manganese sulfide [#119] was studied in r²SCAN+SOC, where its magnetic moment per atom equals 0.00 μB/atom.

C4H8N10S8 [#2] was studied in vdW-DF2, where its volume equals 14.6 A^3/atom.

Ni4Pd3In3 [#10] was studied in rVV10 (remark: doubtful: it includes the strain energy of another functional's geometry), where its formation energy equals -0.06 eV/atom.

gallium(III) selenide [#169] (biaxial ε∥ = -0.5%, (10-10) plane) was studied in PET-OMat-S (machine-learned potential), where its strain energy equals 0.277 meV atom⁻¹ and its half-trace of the in-plane stress tensor (compression negative) equals -0.338 GPa.

Within BLYP, Fe5Pt2PdNi2 [#123] (remark: doubtful: it includes the strain energy of another functional's geometry) is found to have a formation energy of -0.05 eV/atom.

Within rVV10, pentacene [#2] (0.5 GPa) (remark: without LO-TO splitting) is found to have a highest Γ-point phonon frequency of 3116 1/cm.

Within HSE, RbCdCl2Br [P4/mmm] (+1% uniaxial strain along [001]) is found to have a volume of 30.7 A^3/atom.

V5RuGe2 [P-4m2] (-1.6% uniaxial strain along [100]) was studied in HSE03, where its near-Fermi-level density of states (DOS, window half-width ≈ 0.2 eV) equals 0.415 states/eV per atom, its strain energy equals 3.712 meV atom⁻¹ and its uniaxial tensile stress (negative in compression) equals -5.849 GPa.

Within GGA-PBEsol, TaPtSi [#216] (remark: without LO-TO splitting) is found to have a highest Γ-point phonon frequency of 246 1/cm.

As measured, C6H8N2O2 (P21/c) at ambient pressure has a volume of 9.13 Å³/atom (100 K, diffraction). C6H8N2O2 [P21/c] (at 1.5 GPa) was studied in HSE06+D3(BJ), where its volume equals 7.9 A^3/atom.

Co3PO7 [R3m] was studied in SevenNet-0 (machine-learned potential) (remark: not the ground state), where its single-crystal elastic constant C44 equals 14.64 GPa, its isotropic Poisson ratio (VRH) equals 0.371, its longitudinal wave speed cL in a polycrystal equals 4.705 km s⁻¹, its shear sound speed (polycrystalline) equals 2.133 km s⁻¹ and its Debye temperature (elastic) equals 315.3 K.

Within r²SCAN, Ba2Zn2Sn [#15] is found to have a near-Fermi-level density of states (DOS, window half-width ≈ 0.2 eV) of 0.599 states/eV per atom.